Simulation summary

Compound & Space group & Case & Functional & Remark & Result & measured \\
\hline
Cu2GaBSe4 & Ama2 & - & r²SCAN & - & atomic volume 19.4 A^3/atom & - \\
2H-MoSSe & - & - & HSE06 & doubtful: it includes the strain energy of another functional's geometry & E$_{form}$ -0.51 eV/atom & - \\
CoPtSe4 & C2/m & - & rVV10 & - & DOS near E$_{F}$ (about ±0.4 eV) 0.494 states/eV per atom; ΔE relative to the P2/m configuration -0.447 meV atom⁻¹ & - \\
monoclinic CaAu$_{2}$GeS$_{2}$Se$_{2}$ & C2 & (100) plane strained biaxially by +2.4% & rev-vdW-DF2 & - & hole eff. mass (directional harmonic avg.) 0.626 m₀; energy relative to the unstrained structure 3.395 meV atom⁻¹; average in-plane normal stress (+ tensile, − compressive) 0.956 GPa & - \\
Sr2GeO2Te2 & C2/m & - & PBEsol & - & atomic volume 22.6 A^3/atom & - \\
orthorhombic Ta$_{3}$B$_{4}$ & Immm & - & optB88-vdW & - & DOS near E$_{F}$ (about ±0.2 eV) 0.266 states/eV per atom & - \\
trigonal Lu$_{2}$O & P$\bar{3}$m1 & - & PBEsol & - & C13 67.89 GPa; C33 164.8 GPa; C44 46.16 GPa; ν (Hill average) 0.273; speed of sound (longitudinal, polycrystalline) 3.875 km/s; transverse acoustic velocity v$_{T}$ in polycrystalline form 2.165 km/s & - \\
tetragonal Ir$_{2}$Ni$_{4}$Sn$_{2}$C & P4/mmm & - & MACE-MPA-0 (machine-learned potential) & without LO-TO splitting & ω$_{max}$(Γ) 593 cm⁻¹ & - \\
triclinic C$_{18}$H$_{10}$Cl$_{2}$O$_{2}$S$_{2}$ & P$\bar{1}$ & at a pressure of 4.5 GPa & evGW0@r2SCAN & - & calculated minimum direct energy gap 2.684 eV & C18H10Cl2O2S2 (P-1) at ambient pressure: optical gap = 2.08 eV (295 K, optical spectroscopy) \\
orthorhombic FeCoPt & Pnma & - & EAM (force field) & - & atomic volume 11.9 A^3/atom & - \\
TiMoMn4 & F-43m & +1.6% biaxial strain in the (001) plane & PBEsol & doubtful: the average over energy may be far from the value at the Fermi level itself, and can even change the other way & DOS near E$_{F}$ (about ±0.2 eV) 1.592 states/eV per atom & - \\
trigonal SiGe & P3m1 & - & r²SCAN & - & atomic volume 21.3 A^3/atom & - \\